{"compound": "Sn2TaNbO7", "space_group": "Cm", "method": "mBEEF", "calculated band gap [eV]": 1.93}
{"compound": "Mo3Sn2V3", "space_group": "No. 155", "system": "in the V3Mo3Ge2 lattice", "method": "r²SCAN", "calculated band gap [eV]": 0.00}
{"compound": "RhAsO4", "space_group": "Cmmm", "method": "HSE", "remark": "doubtful", "calculated band gap [eV]": 1.03}
{"compound": "RuPtO4", "space_group": "Cmmm", "system": "+2.4% biaxial strain in the (001) plane", "method": "HSE", "remark": "doubtful: the run may have ended in a false, metastable or unconverged electronic or spin state", "calculated band gap [eV]": 0.00}
{"compound": "BrClSr", "space_group": "No. 166", "method": "DD-RSH-CAM", "calculated band gap [eV]": 7.54}
{"compound": "CaMg5Se6", "space_group": "No. 12", "method": "DD-RSH-CAM", "calculated band gap [eV]": 3.43}
{"compound": "O3ReZn", "space_group": "No. 148", "method": "GW (G0W0@r²SCAN)", "calculated band gap [eV]": 1.23}
{"compound": "Co6Sn3TiV2", "space_group": "No. 71", "system": "pressurized to 16 GPa", "method": "PBEsol+DMFT", "calculated band gap [eV]": 0.00}
{"compound": "rock salt barium monoxide", "space_group": "No. 225", "method": "r²SCANh", "calculated band gap [eV]": 3.13, "experiment": "band gap = 3.95 eV"}
{"compound": "tetragonal germanium oxide", "system": "-1% axial strain in the [001] direction", "method": "GW (G0W0@HSE06)", "calculated band gap [eV]": 4.90, "experiment": "unstrained GeO2 (rutile, P42/mnm): optical gap = 5.35 eV (direct-allowed transition)"}
{"compound": "AgAlSe2 (silver aluminum diselenide)", "space_group": "No. 156", "system": "+0.75% axial strain in the [1-100] direction", "method": "mTASK", "calculated band gap [eV]": 2.51, "experiment": "unstrained AgAlSe2 (I-42d): band gap = 2.5 eV"}
{"compound": "AlAsGaIn2Sb3", "space_group": "No. 1", "system": "(001)-plane biaxial strain: +2%", "method": "PBEsol0", "calculated band gap [eV]": 1.33}
{"compound": "AsPRb2Zn2", "space_group": "No. 187", "system": "in the K2Zn2PAs lattice", "method": "WC", "calculated band gap [eV]": 0.71}
{"compound": "Ti2NbPt", "space_group": "Fm-3m", "method": "r²SCAN", "calculated band gap [eV]": 0.00}
{"compound": "NV6", "space_group": "No. 162", "system": "in the Mn6N lattice", "method": "HSE", "calculated band gap [eV]": 0.00}
{"compound": "NbWV4", "space_group": "F-43m", "system": "on the lattice of MnWV4", "method": "TPSS", "calculated band gap [eV]": 0.00}